C1 Gd2 N2 O2 (P3̄m1, trigonal), keeping the Nd₂CN₂O₂ lattice by PBEsol => maximum site-projected spin moment 6.783 μB
I (I4/mmm, tetragonal), pressure: 2 GPa by HSE06+D3(BJ) => V/N 32 Å³/atom; vs experiment: I (Cmce) at ambient pressure: volume = 42.63 Å³/atom (diffraction)
NbAu₂ intermetallic (P6/mmm, hexagonal), -4.5% isotropic strain within the (112̄0) plane by r2SCAN (remark: doubtful) => mean carrier speed at the Fermi energy 5.889 10⁵ m/s
SrC2 (P-1), on the lattice of CaC2 by PBEsol => static dielectric constant κ 8
ordered Ga₀.₂₅Al₀.₇₅P (Pmm2, orthorhombic), +0.75% isotropic strain within the (100) plane by SevenNet-0+D3(BJ) (machine-learned potential) => strain energy per atom 0.902 meV atom⁻¹, direction-averaged in-plane stress σip (positive for tension) 0.963 GPa
ordered Ge₀.₉Sn₀.₁ (I4̄, tetragonal), -0.8% isotropic strain within the (001) plane by PET-MAD-S 1.6 (machine-learned potential) => strain energy per atom 0.966 meV atom⁻¹, direction-averaged in-plane stress σip (positive for tension) -0.793 GPa
WZnAl2 (Pmm2) by HSE06 (remark: doubtful: it includes the strain energy of another functional's geometry) => formation energy 0.0 eV per atom
ZnInGaSnN4 (Amm2), Cm order with 50% unlike pairs by HSE06 (remark: doubtful: it includes the strain energy of another functional's geometry) => energy per atom referenced to the Pm atomic arrangement 20.28 meV atom⁻¹
Pt₄Cu₂InGa intermetallic (I4/mmm, tetragonal) by HSE06 => computed VBM–CBM gap 0.0 eV
As1 Hf1 O6 Sr2 (P2₁/c, monoclinic) by r2SCAN => density 6.756 g/cm^3, average nearest-neighbor distance 2.111 Å, lattice parameter a 5.685 Å, b-axis length 5.667 Å, length of lattice vector c 9.813 Å, conventional unit cell angle β 125.3 °
NaNbTe2 (P-6m2) by PBEsol => computed VBM–CBM gap 0.3 eV
CsSnS3 (P-1) by PBEsol => V/N 31 Å³/atom
Cs2AgCuTe2 (P-6m2) by mBEEF => average electron effective mass 0.11 m_0
CrB-type NbB (Cmcm) by r2SCAN => reflectivity R(λ = 589 nm) 53.28 %, n(589 nm) 3.187, optical constant k at λ = 589 nm 3.123, n(193 nm) 1.829, optical constant k at λ = 193 nm 2.292
zirconium aluminum oxide (Zr₂AlO) (P6₃/mmc, hexagonal) by r2SCAN => formation energy -1.5 eV per atom
C₂₂H₁₀Cl₄N₂ (P1̄, triclinic) by BEEF-vdW => average electron effective mass 3.60 m_0